First-principles data

NbTaAsP (Imm2, orthorhombic), V(P)^0 defect, 36-atom cell, from the pure elements; vdW-DF-cx (remark: doubtful: it includes the strain energy of another functional's geometry); formation enthalpy 4.8 eV
o-hafnia (Pca2_1, orthorhombic), O(i)^0 defect, 24-atom cell, Hf-rich; SevenNet-l3i5+D3(BJ) (machine-learned potential); formation enthalpy 7.6 eV
GeSi2O6 (C2, monoclinic), N(O) defect (site 2 of 3), 4.17% N; PBEsol (remark: doubtful); maximum spin magnetic moment on a single atom 0.538 μ_B
Al2Ga2P3Cl3, slab cut parallel to the (100) plane, about 10 Å thick (on the ordered crystal's own axes), with Sb for the outermost P; LDA; ionization potential (IP) 5.2 eV
PbSnSeTe (R3m), (11-20) surface, 8.7 Å film; HSE06@PBE; computed min. direct gap 1.201 eV
(100)-oriented lithium orthothiophosphate surface (I-42m, tetragonal), 11.1 Å film; PBE0@PBE; computed min. direct gap 4.241 eV
Mg4SiGe (R-3m, rhombohedral), Ge(Mg)^0 defect (next to 3 Ge and 1 Si), under +1.6% of biaxial strain in the (0001) plane ({111} on the underlying cubic axes), 24-atom cell, from the pure elements; PET-OMat-S (machine-learned potential); formation enthalpy 1.2 eV
(100)-oriented Hg3Cd2SeTe4 surface (Imm2, orthorhombic), 4.6 Å film; PBEsol; E_vac − E_CBM 3.7 eV
potassium metal, slab cut parallel to the (111) plane, about 12 Å thick, with Cs for the outermost K; r2SCAN+D3(BJ) (remark: doubtful); density of states within about 0.2 eV of the Fermi energy 1.011 states/eV per atom
Mo3WS2Se6 (P3m1, trigonal), V(Se)^0 defect (site 4 of 6), 36-atom cell; HSE06@PBE; computed maximum bandgap in the neighbourhood of the Fermi energy 0.846 eV; computed HOMO-LUMO gap 0.846 eV
HfTiO4 (P2/c), (001) surface, 10.1 Å film; HSE06; ionization potential (IP) 7.0 eV
Co (Fm-3m); PBE; density of states within about 0.2 eV of the Fermi energy 1.124 states/eV per atom; mean Fermi velocity ⟨vF⟩ 3.804 10⁵ m/s; spin polarisation of the electronic states near the Fermi level -73.36 %; maximum spin magnetic moment on a single atom 1.675 μ_B [expt.: Co (cubic close-packed (fcc), nanocrystalline, Fm-3m): ordered moment 1.8 μB (film, 21.6 nm, for Co, 300 K, SQUID magnetometry)]